Simulation summary

* WMo3S8 (Imm2): GFN1-xTB (tight binding) (remark: doubtful: it relaxed to a cell whose proportions differ from the given one's by over 8%) V/N 17.6 Å3/atom
* beta-TaNO (P21/c), -1.5% biaxial strain in the (001) plane: PET-MAD-S 1.6 (machine-learned potential) V/N 10.5 Å3/atom [expt.: unstrained TaNO (P21/c): volume 10.66 Å³/atom (diffraction)]
* CuAgBr2 (R3m), -3% [0001] uniaxial strain: GGA-PBEsol V/N 25.1 Å3/atom
* Rb3YF6 (I4/mmm): MACE-MPA-0 (machine-learned potential) V/N 25.3 Å3/atom [expt.: volume 20.16 Å³/atom (diffraction)]
* W7Mo (C2/m): PET-OMAD-S (machine-learned potential) V/N 15.7 Å3/atom
* WRuN2 (P3m1), at 10 GPa: CHGNet 0.3.0 (machine-learned potential) (remark: doubtful: it relaxed to a cell whose proportions differ from the given one's by over 8%) V/N 10.7 Å3/atom
* Li2NiHfS4 (P2/m): PET-OMat-S (machine-learned potential) V/N 17.1 Å3/atom
* BaPbO2S (P4/mmm), at 10 GPa: r²SCAN V/N 18.3 Å3/atom